Calculated properties

crystal, symmetry, system, lab value, method, remark, result
In2PAs, P-4m2, +2.25% shear strain between [001] and [100], -, DFT-PBEsol, -, lowest optical phonon at the zone centre (negative if imaginary) 57.39 cm⁻¹
hexagonal ZnPbTe₂, P6₃mc, -, -, DFT-r2SCAN, doubtful: it includes the strain energy of another functional's geometry, formation energy -0.38 eV per atom
hexagonal VMoS₄, P6̄m2, (0001) in-plane biaxial strain of +1.5%, -, PBE+D3(BJ), -, net magnetic moment 0.13 μB per atom
CsCl-type CoSi, Pm-3m, -, -, DFT-PBE, -, density of states within about 0.2 eV of the Fermi level 0.841 states/eV per atom; spin polarisation near the Fermi level -56.94 %; largest spin moment on one atom 0.572 μB; energy relative to the P213 structure 203.2 meV/atom
rhombohedral InGaN₂, R3̄m, -, -, DFT-PBE, -, density 7.744 g/cm³; mean distance to the nearest neighbour 2.217 Å; lattice constant a 3.177 Å; lattice constant c 15.64 Å; mean distance from the Ga site to its 6 nearest neighbours 2.182 Å
tetragonal Cd₂Hf₃Ca₃C₂, P4̄m2, -, -, WC, doubtful: it includes the strain energy of another functional's geometry, formation energy -0.08 eV per atom
rock-salt BaO, Fm-3m, -, band gap = 3.95 eV, GW (G0W0@PBE), -, calculated band gap 3.29 eV
skutterudite iridium triantimonide, -, uniaxially strained by -1.6% along [111], unstrained IrSb3 (Im-3): volume = 24.76 Å³/atom (diffraction), DFT-r2SCAN, -, volume 25.2 Å³ per atom
ScTaO4, Pnc2, +0.8% uniaxial strain along [001], -, DFT-r2SCAN, -, "energy relative to the unstrained cell 0.420 meV/atom; uniaxial stress, positive in tension 1.443 GPa"
tetragonal MoCrO₆, P4/mmm, same cell size and shape as WMoO₆, -, PW91+U, -, net magnetic moment 0.00 μB per atom
TaSi2C3, P3m1, -, -, PET-OMAD-S (machine-learned potential), doubtful: it includes the strain energy of another functional's geometry, formation energy 0.47 eV per atom
Hf2TiC3, P-3m1, -, -, DFT-PBE, -, formation energy -0.94 eV per atom
Tm4FeS6Se, Cm, -, -, DFT-PBE, -, lattice constant a 12.39 Å; lattice constant b 3.787 Å; lattice constant c 11.28 Å; β of the conventional cell 104.9 °
PtFe, Pm-3m, -, "PtFe (CuAuI type, P4/mmm): ordered moment = 2.8 μB (for Fe, 300 K, atomically ordered)", r²SCAN+rVV10, not the ground state, largest spin moment on one atom 3.273 μB
orthorhombic Ti₃SrBa₂O₉, Pmm2, -, -, SevenNet-l3i5 (machine-learned potential), -, volume 13.1 Å³ per atom
trigonal Hf₂SSeTe₂, P3m1, "P3m1 ordered phase, 30% dissimilar pairs", -, PW91, doubtful: it includes the strain energy of another functional's geometry, formation energy -1.13 eV per atom
xanthoconite silver thioarsenite, -, uniaxially strained by -1% along [001], -, DFT-r2SCAN, -, "hole mass (harmonic mean over directions) 1.351 m_e; energy relative to the unstrained cell 0.218 meV/atom; uniaxial stress, positive in tension -0.269 GPa"
monoclinic FeMo₃N₄, P2/m, uniaxially strained by +3% along [010], -, RPBE, -, density of states within about 0.2 eV of the Fermi level 0.600 states/eV per atom; spin polarisation near the Fermi level -0.51 %; largest spin moment on one atom 2.762 μB
orthorhombic WReTiNbS₈, Pmm2, -, -, r²SCAN+D3(BJ), -, density of states within about 0.4 eV of the Fermi level 0.438 states/eV per atom
Re₂ZrO₈, -, free-standing 2D crystal, -, DFT-PBEsol, doubtful, formation energy -1.90 eV per atom
orthorhombic Nb₃TiO₈, Immm, (001) in-plane biaxial strain of -1%, -, RPBE, -, density of states within about 0.4 eV of the Fermi level 0.392 states/eV per atom
orthorhombic In₂Ag₃Au₃, Pmm2, -, -, PET-MAD-S 1.6 (machine-learned potential), without LO-TO splitting, highest zone-center phonon frequency 173 cm⁻¹
rhombohedral ZnMgGe₂O₆, R3, uniaxially strained by -0.8% along [0001], -, HSE06@PBE, -, calculated smallest direct gap 4.969 eV
tetragonal RbBr₂I, P4/mmm, -, -, TPSS, -, calculated smallest direct gap 1.372 eV